When orthorhombic barium tungsten oxide (Ba2WO5) [No. 62] is calculated with PBEsol, the V/N is 15.0 Å³/atom.
When Zr2CuAsP [P3m1] (at 10 GPa) is calculated with r2SCAN, the V/N is 16.2 Å³/atom.
When orthorhombic W-Cu compound W9Cu [No. 65] is calculated with GAM, the V/N is 15.6 Å³/atom.
We ran HSE06 on Ti4VAl3 [I4/mmm] and found that its V/N is 15.6 Å³/atom.
When monoclinic C18H10F2N2O4 [No. 14] is calculated with rVV10, the V/N is 9.7 Å³/atom. Experiment gives C18H10F2N2O4 (P21/c) a volume of 10.41 Å³/atom (293 K, diffraction).
We ran HSEsol on orthorhombic Ti-Mo-Co-Pt compound TiMoCo5Pt [No. 25] and found that its V/N is 11.4 Å³/atom.
We ran BLYP on ScTlS2O8 [P-3m1] and found that its V/N is 17.0 Å³/atom.
We ran MACE-MPA-0 (machine-learned potential) on orthorhombic Ta-Ir-Co compound TaIr2Co [No. 38] and found that its V/N is 14.2 Å³/atom.
We ran Stillinger-Weber (force field) on Hg4ZnS4Se [R3m] and found that its V/N is 24.7 Å³/atom.
We ran PET-OMAD-S (machine-learned potential) on tetragonal zirconium cadmium antimonide (ZrCd2Sb) [No. 119] and found that its V/N is 21.3 Å³/atom.
When orthorhombic SnCl3Br [No. 31] is calculated with MACE-MPA-0+D3(BJ) (machine-learned potential), the V/N is 35.1 Å³/atom.
We ran PBEsol on tetragonal calcium silver tin selenide (CaAg2SnSe4) [No. 121] and found that its V/N is 28.4 Å³/atom.
We ran r2SCAN on rhombohedral magnesium mercury zinc telluride (Mg2HgZn2Te5) [No. 160] and found that its V/N is 32.0 Å³/atom.
When triclinic H2InCl5 [No. 1] is calculated with rev-vdW-DF2, the V/N is 23.7 Å³/atom.
When BaBe2MgB2O6F2 [P-3] is calculated with PET-OMat-S (machine-learned potential), the V/N is 10.5 Å³/atom.
We ran PET-MAD-S 1.6 (machine-learned potential) on cubic Ag-Pd-Zn compound AgPd2Zn [No. 225] (Fm-3m starting geometry) and found that its V/N is 15.1 Å³/atom.